Calculated properties

## Mn6ZnSnC2 (space group P4/mmm), +2.4% uniaxial strain along [100]
DFT-PBEsol results
c: 7.603 Å
mass per unit volume: 7.913 g/cm^3
average nearest-neighbor distance ⟨dNN⟩: 2.066 Å
minimum distance from C to its nearest neighbors: 1.888 Å
distance from C to its farthest first-shell neighbor: 1.954 Å
mean strain normal to the load axis: -0.482 %

## AlGa₂InO₆ (space group P3̄m1, no. 164), (101̄0) biaxial strain, ε = +0.75%
DFT-PBE results
c: 12.19 Å
mass per unit volume: 5.642 g/cm^3
average nearest-neighbor distance ⟨dNN⟩: 1.984 Å
minimum distance from Ga to its nearest neighbors: 1.871 Å
distance from Ga to its farthest first-shell neighbor: 2.032 Å
out-of-plane strain normal to (101̄0): -0.784 %

## Ba₃NbO₇Rh (space group I4mm, no. 107), (100) biaxial strain, ε = +2.4%
DFT-PBEsol results
c: 21.82 Å
mass per unit volume: 6.565 g/cm^3
average nearest-neighbor distance ⟨dNN⟩: 2.177 Å
minimum distance from O to its nearest neighbors: 1.927 Å
distance from O to its farthest first-shell neighbor: 2.089 Å
out-of-plane strain normal to (100): -1.378 %

## ordered In₁.₅Ga₀.₅O₃ (space group R3, no. 146), (101̄0) biaxial strain, ε = +0.8%
DFT-PBEsol results
c: 14.34 Å
mass per unit volume: 7.030 g/cm^3
average nearest-neighbor distance ⟨dNN⟩: 2.054 Å
minimum distance from In to its nearest neighbors: 2.113 Å
distance from In to its farthest first-shell neighbor: 2.297 Å
out-of-plane strain normal to (101̄0): -0.708 %

## S₂Sn (space group I4̄2d, no. 122), (100) biaxial strain, ε = -3%
DFT (LDA) results
c: 10.12 Å
mass per unit volume: 4.174 g/cm^3
average nearest-neighbor distance ⟨dNN⟩: 2.389 Å
minimum distance from S to its nearest neighbors: 2.388 Å
distance from S to its farthest first-shell neighbor: 2.391 Å
out-of-plane strain normal to (100): 3.262 %
observed: unstrained S2Sn (hexagonal, P-3m1): density = 4.5 g/cm³

## TaNbC (space group P3m1), +4.5% biaxial strain in the (10-10) plane
DFT-r2SCAN results
c: 15.56 Å
mass per unit volume: 10.71 g/cm^3
average nearest-neighbor distance ⟨dNN⟩: 2.166 Å
minimum distance from Nb to its nearest neighbors: 2.183 Å
distance from Nb to its farthest first-shell neighbor: 2.268 Å
out-of-plane strain normal to (101̄0): -3.079 %

## CaO₆SrTiZr (space group I4̄, no. 82), -2% strain applied along the [100] axis
DFT (LDA) results
c: 8.021 Å
mass per unit volume: 5.077 g/cm^3
average nearest-neighbor distance ⟨dNN⟩: 2.048 Å
minimum distance from Ti to its nearest neighbors: 1.921 Å
distance from Ti to its farthest first-shell neighbor: 1.951 Å
mean strain normal to the load axis: 0.535 %

## Ru₃Si₂Y (space group P6/mmm, no. 191), (101̄0) biaxial strain, ε = -3%
DFT-PBEsol results
c: 3.514 Å
mass per unit volume: 8.133 g/cm^3
average nearest-neighbor distance ⟨dNN⟩: 2.487 Å
minimum distance from Si to its nearest neighbors: 2.360 Å
distance from Si to its farthest first-shell neighbor: 2.380 Å
out-of-plane strain normal to (101̄0): 3.182 %

## CNbSiZr (space group R3m, no. 160)
DFT-r2SCAN results
remark: doubtful
c: 19.46 Å
average of the 3 shortest interatomic distances from the Zr site: 2.296 Å

## ordered Ta₀.₅Nb₀.₅Ru (space group P4/mmm, no. 123), (100) biaxial strain, ε = +3%
DFT-PBEsol results
c: 7.034 Å
mass per unit volume: 12.23 g/cm^3
average nearest-neighbor distance ⟨dNN⟩: 2.732 Å
minimum distance from Nb to its nearest neighbors: 2.861 Å
distance from Nb to its farthest first-shell neighbor: 3.110 Å
out-of-plane strain normal to (100): -2.229 %

## Cl₅Cs₃Zn (space group I4/mcm, no. 140), +1.5% strain applied along the [100] axis
DFT-PBEsol results
c: 14.27 Å
mass per unit volume: 3.540 g/cm^3
average nearest-neighbor distance ⟨dNN⟩: 2.782 Å
minimum distance from Cs to its nearest neighbors: 3.387 Å
distance from Cs to its farthest first-shell neighbor: 3.826 Å
mean strain normal to the load axis: -0.437 %
observed: unstrained Cl5Cs3Zn (I4/mcm): a = 9.242, c = 14.493 Å (292 K, diffraction)

## hcp Li (space group P63/mmc), +2% uniaxial strain along [11-20]
DFT-PBE results
c: 5.053 Å
mass per unit volume: 0.571 g/cm^3
average nearest-neighbor distance ⟨dNN⟩: 3.013 Å
minimum distance from Li to its nearest neighbors: 3.013 Å
distance from Li to its farthest first-shell neighbor: 3.102 Å
mean strain normal to the load axis: -0.882 %
observed: unstrained Li (P63/mmc): a = 3.111, c = 5.093 Å (78 K, diffraction); unstrained Li (hcp, P63/mmc): density = 0.544 g/cm³ (78 K, X-ray diffraction)